Calculations on trigonal Cs₃SnPb₂Br₉ [P-3m1] with vdW-DF-C09 yield a V/N of 39 A^3/atom.
With PET-MAD-S 1.6 (machine-learned potential), we obtain for B1 GaAs a V/N of 19 A^3/atom. In the lab, GaAs (F-43m) shows a volume of 22.59 Å³/atom (diffraction).
With PET-OMAD-S (machine-learned potential), we obtain for C54 TiGe2 [Fddd] a V/N of 15 A^3/atom. Experimentally, TiGe2 (Fddd) has a volume of 15.97 Å³/atom (diffraction).
Calculations on monoclinic ZnTiO₃ [C2/m] with PW91 yield a V/N of 12 A^3/atom.
Calculations on KNi2In9 [P6/mmm] with LDA yield a V/N of 23 A^3/atom. Measurements on it find a volume of 23.64 Å³/atom (293 K, diffraction).
With GGA-PBE, we obtain for monoclinic PbSi₂Ge₃ [Cm] a V/N of 25 A^3/atom.
With GGA-PBE, we obtain for cubic LaO [F-43m] a V/N of 23 A^3/atom.
With MACE-MPA-0 (machine-learned potential), we obtain for tetragonal Na₂TaNbO₆ [P4/m] a V/N of 12 A^3/atom.
With SevenNet-0 (machine-learned potential), we obtain for Pb4S3Se [Pmmm] a V/N of 28 A^3/atom.
Calculations on Hg2GeSe4 [C2] with SevenNet-0 (machine-learned potential) yield a V/N of 29 A^3/atom. When Hg2GeSe4 (I-4) is measured, the volume is 25.93 Å³/atom (diffraction).
Calculations on SnGeSb4Te8 [Cm] with PBE+D3(BJ) yield a V/N of 31 A^3/atom.
Calculations on orthorhombic TaWC₂ [Pmm2] with GGA-PBEsol yield a V/N of 11 A^3/atom.
With PET-OMat-S+D3(BJ) (machine-learned potential), we obtain for HfCl4 [P2/c] a V/N of 27 A^3/atom. Experiment gives HfCl4 (P2/c) a volume of 27.35 Å³/atom (diffraction).
Calculations on cubic Co₃RuSi₈ [Pm-3m] with PET-OMat-S (machine-learned potential) yield a V/N of 14 A^3/atom.
With PET-MAD-S 1.6 (machine-learned potential), we obtain for rhombohedral AlRu [R-3m] a V/N of 13 A^3/atom. Experimentally, AlRu (Pm-3m) has a volume of 13.39 Å³/atom (diffraction).
With GGA-PBEsol, we obtain for cubic Li₃Sc [Pm-3m] a V/N of 21 A^3/atom.
With PET-OMat-S+D3(BJ) (machine-learned potential), we obtain for Sc2Sb2S3Te3 [Cm] a V/N of 27 A^3/atom.
Calculations on L11 NiCu with GGA-PBEsol yield a V/N of 11 A^3/atom.
With PBE+D3(BJ), we obtain for 1T-HfS₂ [P-3m1] a V/N of 22 A^3/atom.
Calculations on delta-AuSn with GGA-PBE yield a V/N of 24 A^3/atom. When AuSn (P63/mmc) is measured, the volume is 22.35 Å³/atom (diffraction).
Calculations on monoclinic CdZnAl₂Ga₂O₈ [C2/m] with MACE-MPA-0 (machine-learned potential) yield a V/N of 11 A^3/atom.
With MACE-MPA-0+D3(BJ) (machine-learned potential), we obtain for KLiTa2O6 [R3] a V/N of 12 A^3/atom.
Calculations on hexagonal CoCu [P-6m2] with GGA-PBEsol yield a V/N of 11 A^3/atom.
With GGA-PBEsol, we obtain for rhombohedral AlGaO₃ [R-3] a V/N of 9 A^3/atom.
Calculations on cubic Sn [Fm-3m] with GGA-PBEsol yield a V/N of 26 A^3/atom. In experiments on Sn (I41/amd), the volume is 27.05 Å³/atom (diffraction).
Calculations on InGaAlSbAs2 [Pm] with r²SCAN yield a V/N of 27 A^3/atom.
Calculations on CsCl-type LaZn [Pm-3m] with GGA-PBE yield a V/N of 27 A^3/atom. Measurements on it find a volume of 26.37 Å³/atom (diffraction).
Calculations on cubic perovskite SrNbO₃ [Pm-3m] with GGA-PBEsol yield a V/N of 13 A^3/atom. Measurements on SrNbO3 (Pnma) find a volume of 13.07 Å³/atom (diffraction).
With GGA-PBE, we obtain for orthorhombic W₂MoSi₆ [C222] a V/N of 14 A^3/atom.
With GGA-PBEsol, we obtain for tetragonal Cu₂Sb [P4/nmm] a V/N of 16 A^3/atom. Experimentally, it has a volume of 16.28 Å³/atom (diffraction).
Calculations on orthorhombic WMoIrCu₅ [Amm2] with r²SCAN yield a V/N of 13 A^3/atom.
Calculations on tetragonal Ba₂ZrTiO₆ [P4/mmm] with SevenNet-0 (machine-learned potential) yield a V/N of 14 A^3/atom.